First-principles data

HSE06 predicts that YCo2Si2 [I4/mmm] has a density of states within about 0.2 eV of the Fermi level of 0.222 states/eV per atom.
PET-OMat-S (machine-learned potential) predicts that Rh₂RuTi₃ [P4/mmm] has a formation energy of -0.73 eV/atom.
SCAN+rVV10 gives In2Ti2O7 [C2/m] a volume of 13.6 Å³/atom.
rVV10 predicts that C₃H₉ClPb [P2₁/m] (external pressure of 4 GPa) has a volume of 9.3 Å³/atom.
PET-MAD-S 1.6 (machine-learned potential) predicts that GaNb₂ [I4/mmm] has an elastic constant C44 of 62.26 GPa, a Poisson's ratio (Hill average) of 0.311, a longitudinal speed of sound in a polycrystal of 5.308 km/s, a transverse speed of sound in a polycrystal of 2.780 km/s and an elastic Debye temperature of 357.7 K.
PBEsol+DMFT predicts that AlIrMgRh [F4̄3m] has a calculated band gap of 0.00 eV.
r2SCAN+rVV10 gives BNbSe [R3̄m] a calculated band gap of 0.00 eV.
RPA@r2SCAN gives CoMoNb [I4mm] (remark: doubtful: it includes the strain energy of another functional's geometry) a formation energy of 0.09 eV/atom.
SevenNet-l3i5 (machine-learned potential) gives CuScZr [P4/nmm] a formation energy of -0.17 eV/atom.
LDA gives Co₂Ni₃Pt₂ [C2/m] (+2.4% strain along [010], no Poisson relaxation) a density of states within about 0.2 eV of the Fermi level of 1.186 states/eV per atom, a spin polarisation near the Fermi level of -63.34 % and a largest spin moment on one atom of 1.729 μB.
HSE06 predicts that CHf₂N₄ [P3̄m1] has a mean electron effective mass of 0.89 m_e.
r²SCAN gives Ni3PdPt4Ga4 [Cm] (on the lattice of Ni3PdPt4Sn4) a density of states within about 0.4 eV of the Fermi level of 0.694 states/eV per atom.
PBEsol predicts that MnS [P42/mnm] (at 10 GPa) has a largest spin moment on one atom of 2.497 μB. As measured, MnS (α, Fm-3m) at ambient pressure has an ordered moment of 5 μB (for Mn, low temperature, neutron diffraction).
MACE-MPA-0 (machine-learned potential) gives PdPtSi₂ [Pmc2₁] a formation energy of -0.62 eV/atom.
r2SCAN+SOC gives O₂V [Fm3̄m] (using the WO₂ cell parameters) a density of states within about 0.2 eV of the Fermi level of 0.796 states/eV per atom, a largest spin moment on one atom of 1.270 μB and a largest orbital moment on one atom, in size of 0.025 μB.
PET-MAD-S 1.6 (machine-learned potential) predicts that BCSc₆ [P2/m] (under biaxial strain of +0.8% in the (001) plane) has an energy relative to the unstrained cell of 1.229 meV/atom and a mean in-plane stress, positive in tension of 1.184 GPa.
HSE06 gives Ag₃Au₂Y₃ [P6̄2m] (uniaxial [112̄0] strain of +3%) a density of states within about 0.2 eV of the Fermi level of 0.384 states/eV per atom.
r²SCAN predicts that EuInZn [Imm2] has a net magnetic moment of 2.39 μB/atom. As measured, EuInZn (alloy, Imma) has a saturation moment per atom of 2.333 μB (in a saturating field, 5 K, magnetisation).
SevenNet-0 (machine-learned potential) predicts that Mg₂MoN₄W [P6̄m2] has an elastic constant C44 of 52.19 GPa, a Poisson's ratio (Hill average) of 0.372, a longitudinal speed of sound in a polycrystal of 6.746 km/s, a transverse speed of sound in a polycrystal of 3.042 km/s and an elastic Debye temperature of 476.1 K.
LDA predicts that BaIrSiO6 [P312] has a density of states within about 0.2 eV of the Fermi level of 0.758 states/eV per atom, a spin polarisation near the Fermi level of 15.21 % and a largest spin moment on one atom of 0.355 μB.
HSE06 gives BaHSeBr [P63mc] (remark: doubtful) a mean electron effective mass of 0.74 m_e.
LDA gives Co₅Ti₃ [Cmmm] a net magnetic moment of 0.00 μB/atom.
N12 predicts that RuPt4NiSi4 [Amm2] (-0.5% uniaxial strain along [100]) has a density of states within about 0.2 eV of the Fermi level of 0.475 states/eV per atom.
CHGNet 0.3.0 (machine-learned potential) predicts that CrNi5C2N2 [Cm] (at 3 GPa) has a volume of 8.8 Å³/atom.